First-principles data

crystal & symmetry & case & method & result & experiment \\
\hline
rutile germania & - & substitutional palladium on the germanium site (Pd_{Ge}), 1 in 16 & HSE06 & computed largest gap near E_F 3.478 eV; computed E_LUMO − E_HOMO 3.478 eV & undoped GeO2 (rutile, P42/mnm): band gap 4.68 eV (10 K, optical absorption) \\
delafossite copper gallium oxide & R-3m & substitutional molybdenum on the gallium site (Mo_{Ga}), 25% Mo & RS-DDH & computed largest gap near E_F 1.865 eV; computed E_LUMO − E_HOMO 1.865 eV; net μ_spin per cell 3 μ_B; maximum site-projected spin moment 2.512 μ_B & undoped CuGaO2 (R-3m): band gap 2.55 eV (powder, optical absorption) \\
Hf3Sn2S3Se7 & P3m1 & neutral sulfur on the tin site (S_{Sn}) (site 2 of 2), 45-atom cell & DSH & computed largest gap near E_F 1.745 eV; computed E_LUMO − E_HOMO 1.745 eV & - \\
Sr3MgV2O9 & P-3m1 & substitutional molybdenum on the vanadium site (Mo_{V}), 1 in 6 & HSE06 & computed largest gap near E_F 1.758 eV; computed E_LUMO − E_HOMO 0.687 eV; net μ_spin per cell 1 μ_B; maximum site-projected spin moment 0.824 μ_B & - \\